At the PBE level, La₂FeAlO₆ (space group P4/mmm, No. 123) (at 4.5 GPa) shows a cell parameter a of 3.794 Å, a c lattice constant of 7.651 Å, a ρ of 6.886 g/cm^3, a nearest-neighbor distance averaged over all atoms of 2.048 Å, a shortest La–neighbor distance in the first coordination shell of 2.683 Å and a d_max from La to its first coordination shell of 2.696 Å. Experimentally, MnB2 (P6/mmm) has a = 3.008 Å (C32) and a density of 5.37 g/cm³ (X-ray density). At the PBEsol level, MnB2 (space group P6/mmm) shows a cell parameter a of 2.988 Å, a c lattice constant of 2.884 Å, a ρ of 5.703 g/cm^3, a nearest-neighbor distance averaged over all atoms of 1.899 Å, a shortest Mn–neighbor distance in the first coordination shell of 2.248 Å and a d_max from Mn to its first coordination shell of 2.248 Å. According to r2SCAN, Cd₂SnGeAs₄ (space group C2, No. 5) has a cell parameter a of 8.575 Å, a unit-cell parameter b of 11.68 Å, a c lattice constant of 6.064 Å, a ρ of 5.535 g/cm^3 and a nearest-neighbor distance averaged over all atoms of 2.523 Å. At the PBE level, Mg₂GaAl₃O₈ (space group C2/m, No. 12) (-1.6% biaxial strain in the (100) plane) shows a cell parameter a of 10.05 Å, a unit-cell parameter b of 5.665 Å, a c lattice constant of 5.749 Å, a ρ of 4.030 g/cm^3, a nearest-neighbor distance averaged over all atoms of 1.858 Å and a shortest Ga–neighbor distance in the first coordination shell of 1.980 Å. At the r2SCAN level, IrCuAl (space group C2/m, No. 12) (at 4 GPa) shows a cell parameter a of 8.649 Å, a unit-cell parameter b of 4.189 Å, a c lattice constant of 4.991 Å, a ρ of 12.09 g/cm^3, a nearest-neighbor distance averaged over all atoms of 2.489 Å and a shortest Ir–neighbor distance in the first coordination shell of 2.492 Å. According to PBEsol, MgZnSn₂O₆ (space group R3, No. 146) (at 6 GPa) has a cell parameter a of 5.246 Å, a c lattice constant of 13.85 Å, a ρ of 6.386 g/cm^3, a nearest-neighbor distance averaged over all atoms of 2.017 Å, a shortest Mg–neighbor distance in the first coordination shell of 2.023 Å and a d_max from Mg to its first coordination shell of 2.144 Å. According to PBE+D3(BJ), TiPtTe4 (space group P2/m) (at 2 GPa) has a cell parameter a of 5.734 Å, a unit-cell parameter b of 3.882 Å, a c lattice constant of 6.619 Å, a ρ of 8.492 g/cm^3, a nearest-neighbor distance averaged over all atoms of 2.711 Å and a shortest Te–neighbor distance in the first coordination shell of 2.682 Å. Experimentally, HfAl (Cmcm) has a density of 9.042 g/cm³ (X-ray). At the PBEsol level, HfAl (space group P6̄m2, No. 187) shows a cell parameter a of 3.017 Å, a c lattice constant of 4.825 Å, a ρ of 8.972 g/cm^3 and a nearest-neighbor distance averaged over all atoms of 2.975 Å. According to PBEsol, Gd₂TiAlO₆ (space group P4/mmm, No. 123) has a cell parameter a of 5.345 Å, a c lattice constant of 3.805 Å, a ρ of 7.415 g/cm^3 and a nearest-neighbor distance averaged over all atoms of 2.029 Å. At the PBE+U level, MgCr₄O₇ (space group C2/c, No. 15) shows a cell parameter a of 14.24 Å, a unit-cell parameter b of 8.993 Å, a c lattice constant of 5.468 Å and an interaxial angle β in the conventional cell of 112.4 deg. At the PBE+D3(BJ) level, HfPtS2Se2 (space group P2/m) shows a cell parameter a of 5.889 Å, a unit-cell parameter b of 3.664 Å, a c lattice constant of 5.973 Å, a ρ of 7.711 g/cm^3, a nearest-neighbor distance averaged over all atoms of 2.489 Å and an interaxial angle β in the conventional cell of 95.60 deg. At the rev-vdW-DF2 level, Sn2NF (space group Pmn21) (-3% uniaxial strain along [100]) shows a cell parameter a of 3.375 Å, a unit-cell parameter b of 9.306 Å, a c lattice constant of 4.724 Å, a ρ of 6.054 g/cm^3, a nearest-neighbor distance averaged over all atoms of 2.241 Å and a shortest F–neighbor distance in the first coordination shell of 2.313 Å. At the PBEsol level, Cd₂Zn₈S₈TeSe (space group Pm, No. 6) (+0.75% uniaxial strain along [100]) shows a cell parameter a of 6.826 Å, a unit-cell parameter b of 3.911 Å, a c lattice constant of 16.26 Å, a ρ of 4.677 g/cm^3, a nearest-neighbor distance averaged over all atoms of 2.359 Å and a shortest S–neighbor distance in the first coordination shell of 2.298 Å. According to PBE, LiOsCa₂O₆ (space group Fm3̄m, No. 225) (at 12 GPa) has a cell parameter a of 7.481 Å, a ρ of 5.921 g/cm^3, a nearest-neighbor distance averaged over all atoms of 2.019 Å, a shortest Ca–neighbor distance in the first coordination shell of 2.645 Å, a d_max from Ca to its first coordination shell of 2.645 Å and a relative change in volume ΔV/V0 of -8.922 %. According to PBEsol, ZrTiSi₄ (space group F222, No. 22) (+1% uniaxial strain along [001]) has a cell parameter a of 4.911 Å, a unit-cell parameter b of 8.415 Å, a c lattice constant of 8.813 Å, a ρ of 4.586 g/cm^3, a nearest-neighbor distance averaged over all atoms of 2.603 Å and a shortest Ti–neighbor distance in the first coordination shell of 2.631 Å. According to r2SCAN+D3(BJ), Sb4S3Se3 (space group P21/m) (-0.5% biaxial strain in the (001) plane) has a cell parameter a of 11.30 Å, a unit-cell parameter b of 3.891 Å, a c lattice constant of 11.80 Å, a ρ of 5.250 g/cm^3, a nearest-neighbor distance averaged over all atoms of 2.565 Å and a shortest Sb–neighbor distance in the first coordination shell of 2.465 Å. As measured, LiZnP (F-43m) has a = 5.76 Å (filled zincblende). At the PBEsol level, LiZnP (space group F-43m) shows a cell parameter a of 5.674 Å, a ρ of 3.756 g/cm^3 and a nearest-neighbor distance averaged over all atoms of 2.457 Å. Experimentally, unstrained Os (hexagonal, P63/mmc) has a = 2.73 Å and a density of 22.5 g/cm³. At the PBE level, hexagonal close-packed osmium (+2% biaxial strain in the (11-20) plane) shows a cell parameter a of 2.788 Å, a c lattice constant of 4.435 Å, a ρ of 21.50 g/cm^3, a nearest-neighbor distance averaged over all atoms of 2.725 Å, a shortest Os–neighbor distance in the first coordination shell of 2.725 Å and a d_max from Os to its first coordination shell of 2.788 Å. In the lab, AgHgAsS3 (Cc) shows a = 6.643, c = 7.732 Å (X-ray diffraction, on the paper's own axes) and a density of 6.15 g/cm³ (laffittite, calculated from lattice parameters, X-ray). According to r2SCAN, AgHgAsS₃ (space group Cc, No. 9) has a cell parameter a of 6.701 Å, a unit-cell parameter b of 11.34 Å, a c lattice constant of 7.847 Å, a ρ of 5.854 g/cm^3, a nearest-neighbor distance averaged over all atoms of 2.344 Å and an interaxial angle β in the conventional cell of 114.1 deg. According to PBE, W₂MoN₃ (space group P3m1, No. 156) (+2% biaxial strain in the (0001) plane) has a cell parameter a of 2.989 Å, a c lattice constant of 18.90 Å, a ρ of 11.49 g/cm^3, a nearest-neighbor distance averaged over all atoms of 1.988 Å, a shortest Mo–neighbor distance in the first coordination shell of 1.976 Å and a d_max from Mo to its first coordination shell of 2.065 Å. At the PBE+U level, LiNiI₃O₉ (space group P1̄, No. 2) shows a cell parameter a of 7.554 Å, a unit-cell parameter b of 7.761 Å and a c lattice constant of 8.159 Å. According to PBE, Ni₆GeSi (space group P4/mmm, No. 123) has a cell parameter a of 3.541 Å, a c lattice constant of 7.084 Å, a ρ of 8.465 g/cm^3, a nearest-neighbor distance averaged over all atoms of 2.478 Å, a shortest Ni–neighbor distance in the first coordination shell of 2.470 Å and a d_max from Ni to its first coordination shell of 2.539 Å. At the PBE level, Tb5Fe6Pb18 (space group F-43m) shows a cell parameter a of 14.32 Å. Experimentally, unstrained CaSi2 (3-layer polytype, R-3m) has a = 3.825, c = 15.882 Å (powder X-ray diffraction). Experimentally, unstrained CaSi2 (C12, R-3m) has a density of 2.5 g/cm³. At the PBEsol level, tr3-calcium disilicide (+2.4% biaxial strain in the (0001) plane) shows a cell parameter a of 3.901 Å, a c lattice constant of 15.52 Å, a ρ of 2.344 g/cm^3, a nearest-neighbor distance averaged over all atoms of 2.654 Å, a shortest Si–neighbor distance in the first coordination shell of 2.448 Å and a d_max from Si to its first coordination shell of 2.448 Å. According to PBE, TiVSi₄ (space group Amm2, No. 38) (+1.5% uniaxial strain along [001]) has a cell parameter a of 3.563 Å, a unit-cell parameter b of 3.481 Å, a c lattice constant of 13.46 Å, a ρ of 4.199 g/cm^3, a nearest-neighbor distance averaged over all atoms of 2.486 Å and a shortest Si–neighbor distance in the first coordination shell of 2.401 Å. At the PBE+D3(BJ) level, Cu2PBr (space group P-6m2) shows a cell parameter a of 3.934 Å, a c lattice constant of 18.03 Å, a ρ of 4.905 g/cm^3, a nearest-neighbor distance averaged over all atoms of 2.308 Å, a shortest Cu–neighbor distance in the first coordination shell of 2.271 Å and a d_max from Cu to its first coordination shell of 2.663 Å. At the PBE+U level, FeOs₂VO₈ (space group Cmcm, No. 63) shows a cell parameter a of 5.772 Å, a unit-cell parameter b of 13.75 Å and a c lattice constant of 6.564 Å. At the PBEsol level, Sr₂ZrRuO₆ (space group I4/m, No. 87) (+2.4% uniaxial strain along [001]) shows a cell parameter a of 5.593 Å, a c lattice constant of 8.266 Å, a ρ of 5.952 g/cm^3, a nearest-neighbor distance averaged over all atoms of 2.117 Å, a shortest Zr–neighbor distance in the first coordination shell of 2.056 Å and a d_max from Zr to its first coordination shell of 2.114 Å. According to PBE, Ba₄Hf₃ZrO₁₀S₂ (space group P4mm, No. 99) (+2% biaxial strain in the (001) plane) has a cell parameter a of 6.078 Å, a c lattice constant of 9.243 Å, a ρ of 6.808 g/cm^3, a nearest-neighbor distance averaged over all atoms of 2.339 Å, a shortest Ba–neighbor distance in the first coordination shell of 2.979 Å and a d_max from Ba to its first coordination shell of 3.047 Å. According to PBE, TiWAl₆ (space group P4/mmm, No. 123) (-0.8% biaxial strain in the (001) plane) has a cell parameter a of 3.789 Å, a c lattice constant of 8.488 Å, a ρ of 5.362 g/cm^3, a nearest-neighbor distance averaged over all atoms of 2.680 Å, a shortest Ti–neighbor distance in the first coordination shell of 2.680 Å and a d_max from Ti to its first coordination shell of 2.840 Å. According to PBE+D3(BJ), ZrReS₄ (space group P6̄m2, No. 187) (+1% biaxial strain in the (0001) plane) has a cell parameter a of 3.413 Å, a c lattice constant of 11.74 Å, a ρ of 5.690 g/cm^3, a nearest-neighbor distance averaged over all atoms of 2.484 Å, a shortest Zr–neighbor distance in the first coordination shell of 2.544 Å and a d_max from Zr to its first coordination shell of 2.544 Å. In experiments on Ca2TiSiO6 (Fm-3m), a = 7.41 Å (diffraction). At the PBE level, double perovskite Ca₂TiSiO₆ shows a cell parameter a of 7.484 Å, a ρ of 3.994 g/cm^3, a nearest-neighbor distance averaged over all atoms of 1.980 Å, a shortest Ti–neighbor distance in the first coordination shell of 1.949 Å and a d_max from Ti to its first coordination shell of 1.949 Å.